Simulation summary

Task: estimate the PBE result for Cd2STe2Zn [P3m1, No. 156].
Answer: volume 30.7 Å³/atom

Q: What does LDA give for AgCuIn2S4 [I-4, No. 82]?
A: The calculated band gap is 0.00 eV.

Task: estimate the HSE06@PBE result for ordered AlTe0.25Se0.5S0.25 [P3m1, No. 156] (+1.6% uniaxial strain along [1-100], other dimensions held).
Answer: calculated band gap 1.21 eV

Q: What does PBE give for K2Ge2CS [P3m1] (on the lattice of K2Sn2CS)?
A: The density of states within about 0.2 eV of the Fermi level is 0.605 states/eV per atom.

Task: estimate the GLLB-SC result for HfZrO4 [Cmmm].
Answer: hole mass (harmonic mean over directions) 2.354 m_e

Task: estimate the PBEsol result for ordered K0.5Na0.5Ta0.5Nb0.5O3 [Pmmm, No. 47] (-0.8% biaxial strain in the (100) plane) (remark: doubtful).
Answer: hole mass (harmonic mean over directions) 1.508 m_e

Task: estimate the PET-OMat-S (machine-learned potential) result for MoO9Te2 [Cmmm, No. 65].
Answer: bulk modulus 138 GPa

Task: estimate the PBE result for ordered Sc0.5In0.5N [R-3m, No. 166].
Answer: calculated smallest direct gap 2.294 eV

Q: What does HSE06@PBE give for K2Zn6O7 [P42/mnm] (-2.4% biaxial strain in the (001) plane)?
A: The calculated smallest direct gap is 2.663 eV.

Task: estimate the PBE+U result for CrWO5 [P4/n].
Answer: net magnetic moment 0.29 μB/atom

Task: estimate the PBEsol result for HfPt6Si6 [P6/mmm, No. 191] (at 5 GPa).
Answer: lattice constant a 5.404 Å, lattice constant c 7.686 Å, density 12.96 g/cm³, mean distance to the nearest neighbour 2.475 Å, shortest distance from Hf to its first shell of neighbours 2.642 Å and longest distance from Hf to its first shell of neighbours 2.642 Å

Task: estimate the PBEsol result for TiSi6C7 [R3m] (+1.5% biaxial strain in the (0001) plane, other dimensions held).
Answer: mean distance to the nearest neighbour 1.909 Å, shortest distance from Ti to its first shell of neighbours 1.992 Å and longest distance from Ti to its first shell of neighbours 2.062 Å

Q: What does HSE06 give for ordered In0.75Ga0.25Se0.75S0.25 [P3m1, No. 156] (+1% biaxial strain in the (0001) plane, other dimensions held)?
A: The calculated band gap is 1.08 eV.

Task: estimate the SevenNet-0 (machine-learned potential) result for a 2D sheet of BSb (+2% biaxial strain in its plane).
Answer: energy relative to the unstrained cell 17.96 meV/atom and mean in-plane stress, positive in tension 2.033 N/m

Task: estimate the PBE+D3(BJ) result for B2CaI8 [P-3m1, No. 164].
Answer: density 3.913 g/cm³, mean distance to the nearest neighbour 2.320 Å, lattice constant a 7.692 Å, lattice constant c 8.920 Å and mean distance from the Ca site to its 6 nearest neighbours 3.131 Å

Task: estimate the PBE result for LuO8ScTa2 [P2, No. 3] (-2% uniaxial strain along [001]).
Answer: calculated band gap 4.16 eV

Task: estimate the PBE result for AlHf [P-6m2, No. 187].
Answer: calculated band gap 0.00 eV

Q: What does revPBE give for B8FeNi [C2/m, No. 12]?
A: The density of states within about 0.2 eV of the Fermi level is 0.480 states/eV per atom, the spin polarisation near the Fermi level is -18.64 % and the largest spin moment on one atom is 0.370 μB.

Task: estimate the r²SCAN result for Cr2FeS4 [Fd-3m, No. 227] (+2.4% uniaxial strain along [110]).
Answer: density of states within about 0.4 eV of the Fermi level 0.321 states/eV per atom, spin polarisation near the Fermi level 96.80 % and largest spin moment on one atom 3.084 μB
Experimentally, Cr2FeS4 (Fd-3m) has an ordered moment of 3.69 μB (for Fe, at 4 K, by neutron diffraction, on a powder).

Task: estimate the PW91 result for GeO6Si2 [C2, No. 5] (remark: doubtful).
Answer: hole mass (harmonic mean over directions) 3.382 m_e

Q: What does HSE06@PBE give for Al5InP6 [Cm, No. 8] (-2% uniaxial strain along [010])?
A: The calculated band gap is 2.27 eV.

Task: estimate the WC result for a sheet of GaTe (+6% biaxial strain in its plane).
Answer: calculated band gap 0.69 eV

Q: What does r²SCAN give for a 2D sheet of MoReS4?
A: The work function is 4.62 eV.

Q: What does WC give for VMoN2 [P4/mmm] (on the lattice of HfMoN2)?
A: The calculated band gap is 0.00 eV.

Task: estimate the PBEsol result for N2Rb [I4/mmm, No. 139].
Answer: volume 20.9 Å³/atom

Q: What does revPBE+D3 give for alpha-Ga4GeO8?
A: The volume is 11.3 Å³/atom.
As measured, Ga4GeO8 (C2/m) has a volume of 10.84 Å³/atom (diffraction).

Q: What does PBEsol give for Al2Mo [Fm-3m, No. 225]?
A: The formation energy is 0.50 eV/atom.

Q: What does PET-MAD-S 1.6 (machine-learned potential) give for 4H-SiC [P63mc] (at 7.5 GPa)?
A: The volume is 10.0 Å³/atom.
As measured, SiC (R3m) at ambient pressure has a volume of 10.33 Å³/atom (diffraction).

Task: estimate the PET-OMat-S (machine-learned potential) result for cubic CaO3Zr [Pm-3m, No. 221] (at 1.5 GPa) (remark: without LO-TO splitting).
Answer: highest zone-center phonon frequency 594 cm-1

Task: estimate the PBE result for SrAgBi [P63/mmc] (+1.12% shear strain between [11-20] and [0001]).
Answer: energy relative to the unstrained cell 0.213 meV/atom and shear stress 0.196 GPa

Q: What does PBEsol give for CHfN5Zr5 [P3m1, No. 156]?
A: The volume is 11.9 Å³/atom.

Task: estimate the PBEsol result for AsIn6P5 [Cm, No. 8] (-1% uniaxial strain along [001]).
Answer: longest distance from As to its first shell of neighbours 2.611 Å and mean transverse strain 0.286 %